Crystal  Space group  Case  measured  Theory  Remark  Result
strontium stannate  P4/mbm  -  SrSnO3 (Pnma): volume 13.13 Å³/atom (diffraction)  PBEsol  -  V/N 13.2 Å^3/atom
Cd2Mn3O8  C2/m  (010)-plane biaxial strain: -1.5%  -  LDA  -  longest O bond length in the first coordination shell 1.963 Å; (010) out-of-plane strain 1.247 %
Cd4SSeTe2  P3m1  uniaxially strained by +2% along [0001], zero transverse strain  -  PBEsol  -  ⟨dNN⟩ 2.677 Å; d_min(Cd–first shell) 2.542 Å; longest Cd bond length in the first coordination shell 2.845 Å
ordered GaAs0.75P0.25  Cm  biaxially strained by -3% in the (001) plane, cell otherwise fixed  -  PET-MAD-S 1.6 (machine-learned potential)  -  strain energy per atom 21.63 meV atom⁻¹; ⟨σ∥⟩ (tension positive) -5.583 GPa
paraelectric hexagonal YMO  -  (10-10)-plane biaxial strain: +2%  unstrained YMnO3 (hexagonal, P63cm): density 5.14 g/cm³ (single crystal)  PBE  -  c lattice constant 11.56 Å; mass per unit volume 4.909 g/cm³; d_min(Mn–first shell) 1.909 Å; (10-10) out-of-plane strain -2.141 %
GaLuO3  Imm2  -  -  HSE06@PBE  -  calculated minimum direct band gap 5.089 eV
WMoS2Te2  P-6m2  -  -  PBE+D3(BJ)  -  cell length a 3.307 Å; c lattice constant 12.98 Å; mass per unit volume 8.091 g/cm³; ⟨dNN⟩ 2.567 Å
Y2InGaO6  P-6m2  +1% uniaxial strain along [11-20]  -  r2SCAN  -  V/N 13.3 Å^3/atom
GeSi4C  P3m1  -  -  r2SCAN  -  N(E) within ~0.2 eV of EF 0.040 states/eV per atom
BiPFe2O6  R3m  spins alternating (10-11) planes  -  PBE+U  -  magnetization M 0.00 μ_B/atom
ZrNiSi2  Pmc21  -  -  MACE-MPA-0 (machine-learned potential)  without LO-TO splitting  ω_max(Γ) 326 cm-1
ordered Ag2Sb0.5As0.5  P4mm  uniaxially strained by +1.5% along [100]  -  PBE  -  V/N 20.5 Å^3/atom
Cu3ZnO4  Pmm2  -  -  SevenNet-l3i5 (machine-learned potential)  without LO-TO splitting  ω_max(Γ) 533 cm-1
PbGa2O4  Cc  biaxially strained by +1.5% in the (001) plane, cell otherwise fixed  -  GLLB-SC  doubtful  electron band mass 0.84 m_e
MgSnSeTe  P-6m2  P = 0.5 GPa  -  r2SCAN  -  N(E) within ~0.2 eV of EF 0.519 states/eV per atom
cuprous fluoride  P63mc  -  -  HSE06  -  calculated minimum direct band gap 2.328 eV
coloradoite (mercuric telluride)  -  -  bulk modulus 42.3 GPa  PBE  -  bulk modulus 35 GPa
PtPd2NiSi2  P-4m2  (100)-plane biaxial strain: +0.75%  -  PET-OMat-S (machine-learned potential)  -  V/N 15.0 Å^3/atom
AgWP2Se6  C2  -  -  rev-vdW-DF2  -  V/N 24.1 Å^3/atom
ordered Si0.5Sn0.5  Pmma  -  -  LDA  -  V/N 26.2 Å^3/atom
Mn3CoN  R3m  -  -  PET-OMat-S (machine-learned potential)  -  ΔHf 0.09 eV atom⁻¹
omega-phase zirconium  -  -  Poisson's ratio 0.311 (ultrasonic velocities), longitudinal speed of sound 4.996 km/s (polycrystal, ultrasonic interferometry at about 7-11 GPa), transverse speed of sound 2.616 km/s (polycrystal, ultrasonic interferometry at about 7-11 GPa)  PW91  -  elastic stiffness c13 49.94 GPa; elastic stiffness c33 202.6 GPa; elastic stiffness c44 33.99 GPa; Poisson's ratio (Voigt–Reuss–Hill average) 0.302; polycrystalline longitudinal sound velocity 4.922 km/s; transverse sound velocity vt of the polycrystalline aggregate 2.620 km/s
Fe4B3  C2/c  -  -  PET-OMat-S (machine-learned potential)  without LO-TO splitting  ω_max(Γ) 745 cm-1
cobalt fluoride  P42/mnm  -  -  PET-OMat-S (machine-learned potential)  not the ground state  minimum optical phonon frequency ω_min at the Γ point (imaginary modes negative) 59.31 cm-1
Mg2ZnO3  P-3m1  (0001)-plane biaxial strain: -1%  -  PBE0@PBE  doubtful: the step to a band edge, which was taken from another method's bands, may not hold here  calculated band gap 4.83 eV
Hf3Al3C5  P63/mmc  -  -  PBEsol  -  N(E) within ~0.4 eV of EF 0.082 states/eV per atom
SnGe2Te3  P4/mmm  -  -  MACE-MPA-0 (machine-learned potential)  -  V/N 29.0 Å^3/atom
Hf2Ag  I4/mmm  -  -  PBE+SOC  -  calculated band gap 0.00 eV
La2BiAlO6  P4/mmm  -  -  r2SCAN  -  V/N 14.1 Å^3/atom
ordered Ta0.5Nb0.5As  Imm2  biaxially strained by +2.4% in the (100) plane, cell otherwise fixed  -  PBEsol  -  strain energy per atom 22.54 meV atom⁻¹; ⟨σ∥⟩ (tension positive) 8.617 GPa
NaAgNb2O6  R3  -  -  SevenNet-l3i5 (machine-learned potential)  -  V/N 12.7 Å^3/atom
LiPtF6  R-3  -  -  rSCAN  doubtful: it includes the strain energy of another functional's geometry  ΔHf -1.87 eV atom⁻¹